First-principles data

Compound & Space group & Case & Functional & Volume per atom [Å^3/atom] & lab value \\
\hline
CsCl-type CsI & Pm-3m, no. 221 & - & PET-OMat-S+D3(BJ) (machine-learned potential) & 47.7 & volume = 47.62 Å³/atom (diffraction) \\
tetragonal BaFe$_{2}$ZrO$_{6}$ (barium iron zirconium oxide) & P4/mmm, no. 123 & - & r²SCAN & 11.4 & - \\
B2 AlRu & - & external pressure of 2 GPa & LDA & 12.8 & AlRu (Pm-3m) at ambient pressure: volume = 13.39 Å³/atom (diffraction) \\
B2 PdCu & Pm-3m & - & PBE & 13.8 & volume = 13.34 Å³/atom (diffraction) \\
alpha-Ti & P6$_{3}$/mmc, no. 194 & - & PBEsol & 16.7 & volume = 17.66 Å³/atom (diffraction) \\
orthorhombic CuHg$_{3}$S$_{4}$ (copper mercury sulfide) & Pmm2, no. 25 & ε$_{biax}$ = -2% in the (010) plane & PBEsol & 22.4 & - \\
monoclinic V$_{3}$Hf$_{2}$Ta$_{3}$C$_{8}$ (vanadium hafnium tantalum carbide) & Pm, no. 6 & ε$_{biax}$ = +3% in the (100) plane & PBE & 11.3 & - \\
tetragonal TiAl$_{3}$ intermetallic & P4/mmm, no. 123 & - & PET-OMat-S (machine-learned potential) & 16.5 & - \\
WMoS3Te & P3m1 & +3% biaxial strain in the (0001) plane & PBE+D3(BJ) & 19.7 & - \\
cubic RuCo$_{2}$Al intermetallic & Fm-3m, no. 225 & - & MACE-MPA-0 (machine-learned potential) & 12.5 & - \\
orthorhombic CdHgZnSe$_{3}$ (cadmium mercury zinc selenide) & Imm2, no. 44 & - & LDA & 25.6 & - \\
orthorhombic GeSi & Pmc2$_{1}$, no. 26 & - & SCAN & 21.3 & - \\
Ag & - & - & AM05 & 16.8 & volume = 16.87 Å³/atom (diffraction) \\
Ga4AsN3 & P-43m & - & PBE & 14.7 & - \\
Rb & Im-3m & +1% uniaxial strain along [001] & RPBE & 100.6 & unstrained Rb (Im-3m): volume = 87.10 Å³/atom (5 K, diffraction) \\
cubic TaNb$_{3}$ intermetallic & Pm-3n, no. 223 & - & revPBE & 18.8 & - \\
trigonal CGe$_{7}$ & P3m1, no. 156 & ε$_{biax}$ = +1.6% in the (0001) plane & GFN1-xTB (tight binding) & 21.9 & - \\
orthorhombic AlAs$_{3}$Ga$_{3}$P & Amm2, no. 38 & uniaxially strained by -0.8% along [010] & PBE & 22.8 & - \\
cubic Sn$_{3}$Bi$_{2}$ intermetallic & Pn-3m, no. 224 & - & PET-MAD-S 1.6 (machine-learned potential) & 38.4 & - \\
trigonal C$_{3}$Ge$_{2}$Pb$_{5}$ & P3m1, no. 156 & external pressure of 4.5 GPa & PBEsol & 21.2 & - \\
hexagonal Mg$_{3}$S$_{2}$Se & P-6m2, no. 187 & - & PBEsol & 18.6 & - \\
tetragonal HfO$_{2}$PbS & P4/mmm, no. 123 & external pressure of 10 GPa & rev-vdW-DF2 & 16.2 & - \\
tetragonal NbRu & - & - & PBE & 15.9 & volume = 15.88 Å³/atom (diffraction) \\
monoclinic Pd$_{7}$Se$_{2}$ (palladium selenide) & P2$_{1}$/c, no. 14 & ε$_{biax}$ = -3.6% in the (010) plane & r²SCAN & 15.5 & unstrained Pd7Se2 (P21/c): volume = 15.45 Å³/atom (diffraction) \\
HfNF & F-43m & -1.2% uniaxial strain along [111] & PET-MAD-S 1.6+D3(BJ) (machine-learned potential) & 11.2 & - \\
monoclinic GeLa$_{2}$O$_{7}$Si & Cm, no. 8 & - & r²SCAN & 15.2 & - \\
wurtzite InAs & P63mc & - & PBEsol & 28.2 & InAs (F-43m): volume = 27.79 Å³/atom (diffraction) \\
ilmenite TiFeO3 & R-3 & - & PBE+U & 10.9 & volume = 10.53 Å³/atom (diffraction) \\
tetragonal RuPt$_{4}$ intermetallic & I4/mmm, no. 139 & ε$_{biax}$ = -0.75% in the (001) plane & SevenNet-0 (machine-learned potential) & 15.4 & - \\
rhombohedral Li$_{2}$MgPbGe$_{2}$ (lithium magnesium lead germanide) & R3m, no. 160 & - & PET-OMat-S (machine-learned potential) & 22.4 & - \\
cubic V$_{6}$SnSb (vanadium tin antimonide) & Pm-3, no. 200 & ε$_{biax}$ = -1% in the (110) plane & PET-OMat-S (machine-learned potential) & 15.0 & - \\
YInF6 & P4/mmm & -1.5% biaxial strain in the (110) plane & r2SCAN+SOC & 18.9 & - \\